{"compound": "Cs5GeAs3", "space_group": "Pnma", "method": "HSE06", "calculated minimum direct band gap [eV]": 1.29, "density [g cm⁻³]": 4.35, "formation energy with respect to competing phases [meV/atom]": -52}
{"compound": "CaNbN2", "space_group": "R-3m", "system": "compare: mixture", "method": "RPBE", "RPBE equilibrium volume [Å^3/atom]": 12.46, "E_form (GGA-RPBE) [eV/atom]": -0.970}
{"compound": "YTc4Si2", "space_group": "Cmmm", "method": "PBEsol", "density [g cm⁻³]": 7.97, "formation energy with respect to competing phases [meV/atom]": 45, "DOS at E_F [per eV per atom]": 0.86}
{"compound": "Lu2CrTh3O12", "space_group": "P-42m", "method": "Boltzmann equation in r2SCAN", "off-diagonal fraction κ_OD/κ_L at room temperature (BTE, r2SCAN) [%]": 18.88, "mean fractional phonon linewidth ⟨Γ/ω⟩ at room temperature from r²SCAN [%]": 2.9, "lattice thermal conductivity (κ_xx + κ_yy + κ_zz)/3 at room temperature (r2SCAN, BTE) [W m⁻¹ K⁻¹]": 5.47}
{"compound": "Mg8Ti4C2O9N", "space_group": "P-3m1", "method": "r²SCAN", "density [g cm⁻³]": 4.14, "formation energy with respect to competing phases [meV/atom]": 11, "cohesion energy [eV/atom]": 5.81, "DOS at E_F [per eV per atom]": 0.15}
{"compound": "Sc4SiN3", "space_group": "P63/mmc", "method": "r²SCAN", "width of the hyperbolic energy window [eV]": 0.00, "C* value in CIELAB colour space": 8, "L*": 68, "a* (redness/greenness)": 7, "color coordinate b*": 4, "lowest plasma energy E_p over electric-field directions [eV]": 1.48}
{"compound": "LaB3O6 (lanthanum metaborate)", "space_group": "Cc", "method": "r2SCAN with the gap of HSE06, with independent particles", "maximum principal long-wavelength index of refraction": 1.80, "single-oscillator energy E_0 [eV]": 13.2}
{"compound": "Li2Ti3O6", "space_group": "I41/amd", "method": "r²SCAN", "formation energy [eV/atom]": -3.00}
{"compound": "Ge3SbO8", "space_group": "Immm", "method": "r²SCAN", "net transport spin polarization along the majority-spin direction [%]": 0.00, "smallest unscreened plasma frequency for any polarisation direction [eV]": 2.33, "largest principal value of the plasma frequency tensor [eV]": 3.48, "resistivity–mean free path product [10⁻¹⁶ Ω m²]": 31.5, "product of bulk resistivity and mean free path along the most favourable axis [10⁻¹⁶ Ω m²]": 24.7, "resistivity times electron mean free path along the axis where the product is largest [10⁻¹⁶ Ω m²]": 44.0}
{"compound": "AgCuCdSiSe4", "space_group": "I-4", "method": "HSE06", "calculated minimum direct band gap [eV]": 1.41, "calculated band gap including spin-orbit coupling [eV]": 1.33, "density [g cm⁻³]": 5.38, "formation energy with respect to competing phases [meV/atom]": 11}
{"compound": "Ag2O3 (silver(III) oxide)", "space_group": "Fdd2", "expt.": "density 7.084 g/cm³", "method": "r2SCAN+U", "density [g cm⁻³]": 7.00}
{"compound": "MnCoB2", "space_group": "Pmn21", "expt.": "Co0.5Mn0.5B (alloy, Pnma): saturation moment per atom 0.4245 μB (VSM)", "method": "r²SCAN", "remark": "the magnetic order is undecided", "magnetic moment [μ_B/atom]": 0.00}
{"compound": "CsRb3Te3S3", "space_group": "P1", "method": "r2SCAN+rVV10", "density [g cm⁻³]": 4.11, "cohesion energy [eV/atom]": 2.96}
{"compound": "Hf2Rh5PtB", "space_group": "Cm", "method": "r²SCAN", "volume [Å^3/atom]": 14.5}
{"compound": "Zr3GaB", "space_group": "Pm-3m", "method": "r²SCAN", "modulus of rigidity [GPa]": 84.4, "modulus of elasticity in tension [GPa]": 205}
{"compound": "(021) CsTlZnSiTe4 surface", "space_group": "C2/c", "method": "r²SCAN", "surface energy σ [J/m^2]": 0.08}